First-principles data

Pt (Fm-3m) was studied in RPBE, where its G_iso equals 47.1 GPa, its E (polycrystalline average) equals 132 GPa, its Poisson's ratio (polycrystalline average) equals 0.404, its C11 equals 284 GPa, its C12 equals 204 GPa and its C13 equals 204 GPa. Experiment gives Pt (Fm-3m) a shear modulus of 61 GPa (fcc), a Young's modulus of 169 GPa (resonance), a Poisson's ratio of 0.39, a C11 of 347 GPa (cubic, single crystal, 298 K) and a C12 of 250.7 GPa (fcc, 298 K).
Within r²SCAN+rVV10, orthorhombic PtSi (Pnma) is found to have a unit cell dimension a of 5.596 Å, a b-axis lattice constant of 3.601 Å and a c lattice constant of 5.935 Å. In the lab, PtSi (Pnma) shows a = 5.61, b = 3.6, c = 5.95 Å (powder, X-ray diffraction, on the paper's own axes).
Within DFT (LDA), orthorhombic Ba8Sn4S15 (Pca2_1) is found to have a unit cell dimension a of 28.089 Å, a b-axis lattice constant of 8.300 Å and a c lattice constant of 24.979 Å.
Within revTPSS, defect chalcopyrite CdGa2S4 (I-4) is found to have a theoretical bandgap energy of 2.35 eV. In experiments on it, the band gap is 3.44 eV (single crystal, photoelectric measurements).
ScF3 (Pm-3m) was studied in PBE+D3, where its unit cell dimension a equals 4.049 Å. When ScF3 (Pm-3m) is measured, a = 4.011 Å (cubic ReO3-type, synchrotron X-ray powder diffraction).
Within DFT-HSE06, monoclinic In6S7 (hexaindium heptasulfide) (P2_1/m) is found to have a theoretical min. direct gap of 0.92 eV. As measured, it has a band gap of 0.93 eV (optical band-edge spectroscopy).
Within vdW-DF-cx, Reuss's bound, as under hydrostatic pressure, delafossite palladium cobaltate (R-3m) is found to have a B_0 of 219 GPa. Experimentally, it has a bulk modulus of 224 GPa (3-layer polytype, powder, high-pressure XRD to 10 GPa).
zincospiroffite (Zn2Te3O8) was studied in r²SCANh, where its theoretical bandgap energy equals 4.71 eV. In experiments on it, the band gap is 3.75 eV (single crystal, optical absorption).